Simulation summary

Within DD-RSH-CAM, InAl2N3 (P3m1) (+3% uniaxial deformation along [0001]) is found to have a calculated min. direct gap of 2.275 eV.
Within DFT-HSE06, PbO (Pnma) (-3% (100) biaxial strain, out-of-plane dimension fixed) is found to have a calculated min. direct gap of 2.566 eV. Experiment gives unstrained PbO (P4/nmm) a smallest direct gap of 2.84 eV (300 K, optical absorption).
Al3BAs4 (R3m) was studied in PBE0, where its calculated min. direct gap equals 1.831 eV.
Ga4Al3P7 (R3m) was studied in DFT-HSE06, where its calculated min. direct gap equals 2.698 eV.
delafossite YCuO2 (R-3m) (+2% biaxial strain in the (11-20) plane) was studied in DFT-HSE06, where its calculated min. direct gap equals 4.072 eV, its strain energy Es equals 9.877 meV atom⁻¹ and its average in-plane normal stress (+ tensile, − compressive) equals 5.072 GPa.
Within DFT-HSE06, AlBN2 (P-4m2) (-0.75% equibiaxial strain in (110)) is found to have a calculated min. direct gap of 4.383 eV.
Within HSE06+D3(BJ), ordered Hf0.2Zr0.8S0.6Se1.4 (P3m1) is found to have a calculated min. direct gap of 1.619 eV.
GaAsSiS (P3m1) was studied in GW (G0W0@HSE06), where its calculated min. direct gap equals 2.557 eV.
TlCdPCl6 (P312) was studied in DFT (LDA), where its calculated min. direct gap equals 2.545 eV.
Within DFT-HSE06, MgZn2Se3 (I-4m2) is found to have a calculated min. direct gap of 2.757 eV.
Within HISS, B1 YN (+0.5% equibiaxial strain in (001)) is found to have a calculated min. direct gap of 2.108 eV, a strain energy Es of 0.876 meV atom⁻¹ and an average in-plane normal stress (+ tensile, − compressive) of 1.903 GPa. Experimentally, unstrained YN (Fm-3m) has a smallest direct gap of 1.45 eV (powder, optical absorption edge).
Within DFT-HSE06, Zr3GeO8 (I-42m) (-1% equibiaxial strain in (110)) is found to have a calculated min. direct gap of 5.878 eV.